| Formula | Space group | Case | Theory | Remark | Result | experiment |
|---|---|---|---|---|---|---|
| CoAg | P21/m | - | DFT (PBEsol) | - | net spin moment 0.85 μB per atom | - |
| Pd2CuSn4 | R-3m | +1% biaxial strain in the (11-20) plane | DFT (PBEsol) | - | mean density of states in a window of roughly ±0.2 eV centred on EF 0.376 states/eV per atom; E_strained − E_unstrained 1.485 meV/atom; ⟨σ∥⟩ (tension positive) 1.117 GPa | - |
| theta-Ni2Si | P63/mmc | - | PET-OMat-S (machine-learned potential) | - | average volume per atom 10.9 A^3/atom | volume 10.22 Å³/atom (diffraction) |
| CuAlSe2 | Pmn21 | - | SevenNet-0 (machine-learned potential) | - | bulk modulus B 56 GPa | CuAlSe2 (chalcopyrite, I-42d): bulk modulus 84 GPa |
| 6R-TaSe2 | R3m | +0.5% biaxial strain in the (0001) plane | rVV10 | - | average volume per atom 22.9 A^3/atom | unstrained TaSe2 (P63/mmc): volume 21.75 Å³/atom (diffraction) |
| W₃Mo₄ | Fmm2 | ε_[001] = -1.6%, uniaxial | EAM (force field) | - | E_strained − E_unstrained 4.514 meV/atom; σ (uniaxial, tension positive) -5.699 GPa | - |
| CsYbO₂ | R3̄m | - | hybrid DFT (HSE06) | - | density ρ 7.987 g/cc; mean nearest-neighbour (NN) spacing 2.468 Å; a 3.455 Å; unit-cell edge length c 20.40 Å; average Cs-site bond length (6 nearest neighbors) 3.049 Å | - |
| RuRh2Al3 | P-3m1 | - | HISS | - | average volume per atom 12.9 A^3/atom | - |
| TaHf₆ | I4/mmm | - | DFT (PBEsol) | - | polycrystalline shear modulus in the Voigt-Reuss-Hill approximation 38.78 GPa; Young's modulus (Voigt–Reuss–Hill average) 104.7 GPa; C11 178.9 GPa; C12 62.05 GPa; C13 106.6 GPa; C33 139.3 GPa | - |
| ordered Si₀.₅Ge₀.₂Sn₀.₃ | Imm2 | - | PET-MAD-S 1.6 (machine-learned potential) | - | formation energy 0.11 eV per atom | - |
| MnFe₈Ni₃ | Pmmm | under 5 GPa | HSE03 | - | computed VBM–CBM gap 0.00 eV | - |
| MnFeHfGe₂ | I4̄m2 | - | DFT (r2SCAN) | doubtful | bulk modulus B 131 GPa | - |